{"compound": "trirutile-type Bi2MgO6", "system": "O-site N (NO) (site 1 of 2), 1 in 24", "method": "sX-LDA", "calculated widest DOS gap near the Fermi level EF [eV]": 0.268, "calculated energy gap between occupied and unoccupied states [eV]": 0.268, "net spin magnetization integrated over the cell [Bohr magnetons]": 1, "maximum spin magnetic moment on a single atom [Bohr magnetons]": 1.040, "lab value": "undoped Bi2MgO6 (P42/mnm): band gap 1.8 eV (powder, optical band gap)"}
{"compound": "monoclinic Zn4S3Se", "space_group": "#8", "system": "neutral vacancy on the Se sublattice (VSe) (site 1 of 2), 32-atom cell, from the pure elements", "method": "MS-B86bl", "remark": "doubtful: it includes the strain energy of another functional's geometry", "E_form [eV]": 3.24}
{"compound": "Ca2CuN2", "space_group": "I4/mmm", "system": "neutral Ca interstitial, 25-atom cell, from the pure elements", "method": "MACE-MPA-0 (machine-learned potential)", "E_form [eV]": 1.02}
{"compound": "scheelite-type VLuO4", "space_group": "#88", "system": "(101) slab, 4.5 Å film", "method": "PET-MAD-S 1.6 (machine-learned potential)", "surface energy per unit area [J m-2]": 0.80}
{"compound": "tetragonal K3OBr", "space_group": "#127", "system": "neutral vacancy on the K sublattice (VK) (10-fold site), 30-atom cell", "method": "r2SCAN", "avg. 1NN radial relaxation around the defect (+ outward, − inward) [Å]": 0.211, "largest atomic shift in the host crystal [Å]": 0.431}
{"compound": "In2Al3P2As3", "space_group": "Imm2", "method": "SevenNet-0 (machine-learned potential)", "remark": "without LO-TO splitting", "top zone-centre optical mode [cm-1]": 382}
{"compound": "cubic barium platinum germanide BaPt4Ge12", "space_group": "#204", "system": "Pt-site Cu (CuPt), 1 in 8", "method": "r2SCAN+SOC", "remark": "doubtful: it includes the strain energy of another functional's geometry", "ΔE_sub [eV]": 1.70}
{"compound": "tetragonal platinum gallium silicide Pt4GaSi", "space_group": "#123", "method": "MS-PBEl", "density of states within about 0.4 eV of the Fermi energy [states/eV per atom]": 0.190}
{"compound": "SnTe5", "system": "(100) film, about 11 Å thick, with Se for the outermost Te", "method": "PBEsol+SOC", "density of states within about 0.2 eV of the Fermi energy [states/eV per atom]": 0.564}
{"compound": "orthorhombic tantalum molybdenum oxide TaMoO4", "space_group": "#65", "system": "(100) slab, 3.5 Å film", "method": "BEEF-vdW", "E_vac − EF [eV]": 6.34}
{"compound": "Mo2Ru3Co2", "space_group": "P3m1", "method": "PBEsol", "formation energy per atom [eV per atom]": 0.15}
{"compound": "tetragonal Co-In-Al compound Co5InAl4", "space_group": "#123", "system": "(110) slab, 4.0 Å film", "method": "BEEF-vdW", "net magnetic moment μ [μ_B/atom]": 0.42}
{"compound": "orthorhombic Sn3SiGe4C8", "space_group": "#42", "method": "HSE06", "energy relative to the composition-weighted average of SiGeC2 and SnGeC2 in their P-4m2 forms [meV per atom]": 7.547}
{"compound": "4Hc-TaSe2", "system": "Se-site Te (TeSe) (site 2 of 4), 1 in 24", "method": "r2SCAN+D3(BJ)", "density of states within about 0.4 eV of the Fermi energy [states/eV per atom]": 0.636}
{"compound": "UCrO4", "space_group": "P21/c", "system": "(001) surface, 5.3 Å film", "method": "PBEsol", "remark": "doubtful", "E_vac − EF [eV]": 3.59}
{"compound": "monoclinic Ru-Ni-Cu compound Ru3Ni2Cu", "space_group": "#5", "method": "v2-sregTM", "density of states within about 0.4 eV of the Fermi energy [states/eV per atom]": 1.240}